O4 Si1 Zr1 in Pmmm
functional: MACE-MPA-0 (machine-learned potential)
atomic volume: 11 Å³/atom
experiment: O4 Si1 Zr1 (I41/amd): volume 10.91 Å³/atom (diffraction)

GeZr2O6 in C2
functional: PBE
atomic volume: 22 Å³/atom

Cd2OS in P3m1
functional: rev-vdW-DF2
atomic volume: 21 Å³/atom

Al4 Cu1 Rh1 in I422
functional: PBEsol
atomic volume: 15 Å³/atom

CdGa2S4 in Fd-3m, +2.4% uniaxial strain along [001]
functional: PBEsol
atomic volume: 20 Å³/atom
experiment: unstrained CdGa2S4 (I-4): volume 22.37 Å³/atom (diffraction)

hexagonal WO3 in P6/mmm
functional: PBE
atomic volume: 15 Å³/atom
experiment: volume 14.99 Å³/atom (diffraction)

Ag1 Al1 Ni2 in F-43m, pressurized to 12 GPa
functional: CHGNet 0.3.0 (machine-learned potential)
atomic volume: 12 Å³/atom

L12 FePd3 in Pm-3m
functional: PBE
atomic volume: 15 Å³/atom

CsKAgBiBr6 in F-43m, +0.75% biaxial strain in the (110) plane
functional: PBEsol
atomic volume: 35 Å³/atom

Ni4 Pt1 in R-3m, (0001)-plane biaxial strain: -1%
functional: PET-OMat-S (machine-learned potential)
atomic volume: 12 Å³/atom

ordered Mg0.75Cd0.25O in Pm-3m, (001)-plane biaxial strain: +1%
functional: BLYP
atomic volume: 12 Å³/atom

C1 N1 Ti1 V1 in R3m, -1.5% uniaxial deformation along [0001]
functional: LDA
atomic volume: 9 Å³/atom

Hg1 K1 Mg1 Nd1 in F-43m
functional: PET-OMat-S (machine-learned potential)
atomic volume: 31 Å³/atom

Sr2NbInO6 in Fm-3m, at 3 GPa
functional: PBE
atomic volume: 14 Å³/atom
experiment: Sr2NbInO6 (P21/c) at ambient pressure: volume 13.36 Å³/atom (diffraction)

ordered Mg0.5Cd0.5S0.5Te0.5 in P3m1, (0001)-plane biaxial strain: +1%
functional: PBE
atomic volume: 30 Å³/atom

K5NaS3 in P-62m
functional: PET-MAD-S 1.6+D3(BJ) (machine-learned potential)
atomic volume: 31 Å³/atom

Al1 N6 Sc5 in C2/m
functional: r2SCAN
atomic volume: 11 Å³/atom

ordered PbHf0.5Ti0.5O3 in Pmm2, -0.75% uniaxial deformation along [010]
functional: MACE-MPA-0 (machine-learned potential)
atomic volume: 14 Å³/atom

ordered GeS0.5Se0.5 in P4/mmm
functional: PBE
atomic volume: 21 Å³/atom

K2 O2 Sn1 in Immm
functional: PBEsol
atomic volume: 20 Å³/atom

ordered Ti0.5Zr0.5Ge0.5Si1.5 in C222
functional: PET-OMat-S (machine-learned potential)
atomic volume: 16 Å³/atom

Si11 Sn1 in C222
functional: PBEsol
atomic volume: 16 Å³/atom

Al1 O4 Ta1 in Cmmm, (100)-plane biaxial strain: -1%
functional: LDA
atomic volume: 10 Å³/atom
experiment: unstrained Al1 O4 Ta1 (C2/m): volume 11.73 Å³/atom (diffraction)

Se2 Si1 in Ibam
functional: PBE+D3
atomic volume: 29 Å³/atom
experiment: volume 28.28 Å³/atom (diffraction)

FeSi-type RuGe, (001)-plane biaxial strain: -3%
functional: PET-OMat-S (machine-learned potential)
atomic volume: 14 Å³/atom

tetragonal PbTiO3 in P4mm, (001)-plane biaxial strain: +1.6%
functional: revTPSS
atomic volume: 13 Å³/atom
experiment: unstrained PbTiO3 (P4mm): volume 12.66 Å³/atom (90 K, diffraction)

F6 Hg2 Mg2 O1 in Pmmn
functional: PBEsol
atomic volume: 13 Å³/atom

BaSnO2Te in P4/mmm
functional: PBE+D3(BJ)
atomic volume: 22 Å³/atom

ordered ZrGe0.5Si0.5O4 in R3m
functional: rigid-ion Morse (force field)
atomic volume: 25 Å³/atom

Cu3 In1 O7 Sr2 in Pmmm
functional: r2SCAN
atomic volume: 12 Å³/atom

Bi1 Cu1 Ni3 Sn2 in Cm
functional: PBEsol
atomic volume: 17 Å³/atom

ordered Mg0.2Zn0.8O in Cm, (100)-plane biaxial strain: -1%
functional: rigid-ion Morse (force field)
atomic volume: 12 Å³/atom